Calculated properties

Q: What does BEEF-vdW give for Cl3InLi2 (space group Immm)?
A: The average volume per atom is 23.3 A^3/atom.

Q: What does PBEsol give for C5Mo2W2Zr (space group P3m1)?
A: The average volume per atom is 10.7 A^3/atom.

Task: estimate the PBEsol result for F6ScTl (space group R-3) (ε_[0001] = +1.2%, uniaxial).
Answer: average volume per atom 16.2 A^3/atom

Task: estimate the r²SCAN result for Pt2Ru (space group Immm).
Answer: average volume per atom 14.7 A^3/atom

In experiments on NTi2 (P42/mnm), the volume is 12.37 Å³/atom (diffraction).
Q: What does SG4 give for ε-NTi2?
A: The average volume per atom is 12.0 A^3/atom.

Task: estimate the BEEF-vdW result for Pb3S2Se2Sn (space group C2/m).
Answer: average volume per atom 28.8 A^3/atom

Task: estimate the PBEsol result for Cd2Mg3S2Te3 (space group R3m).
Answer: average volume per atom 29.4 A^3/atom

Task: estimate the LDA result for GeSe2 (space group I-42d) (remark: doubtful: it relaxed to a cell whose proportions differ from the given one's by over 8%).
Answer: average volume per atom 25.2 A^3/atom